First-principles data

We ran r2SCAN+D3(BJ) on C₁₀H₆Tl₂F₄N₄ in C2/m (at 1 GPa) and found that its a-axis lattice constant is 9.970 Å, its b lattice parameter is 8.957 Å, its c-axis length is 6.690 Å, its D_calc is 3.709 g/cm³, its average nearest-neighbor distance is 1.376 Å and its smallest first-neighbour distance of nitrogen is 1.329 Å.

We ran r2SCAN meta-GGA on LaY₂Co₄Ga₂ in C2/m and found that its a-axis lattice constant is 10.27 Å, its b lattice parameter is 4.181 Å, its c-axis length is 7.998 Å, its D_calc is 6.811 g/cm³, its average nearest-neighbor distance is 2.554 Å and its angle between the a and c axes of the conventional cell is 100.8 deg.

When CF₅NS₂ in P1̄ is calculated with HSE06+D3 (remark: doubtful: two programs disagree under rev-vdW-DF2), the a-axis lattice constant is 4.842 Å, the b lattice parameter is 7.318 Å and the c-axis length is 7.945 Å. In the lab, it shows a = 4.851, b = 7.407, c = 7.946 Å (single crystal, low-temperature single-crystal X-ray diffraction, on the paper's own axes).

When C18H16Cl2N4Pd in P-1 (at 0.5 GPa) is calculated with HSE06+D3, the a-axis lattice constant is 7.001 Å, the b lattice parameter is 7.710 Å, the c-axis length is 9.433 Å, the D_calc is 1.845 g/cm³, the average nearest-neighbor distance is 1.201 Å and the smallest first-neighbour distance of chlorine is 2.296 Å. Experimentally, C18H16Cl2N4Pd (P-1) has a = 7.166, b = 7.916, c = 9.529 Å (293 K, X-ray diffraction, on the paper's own axes).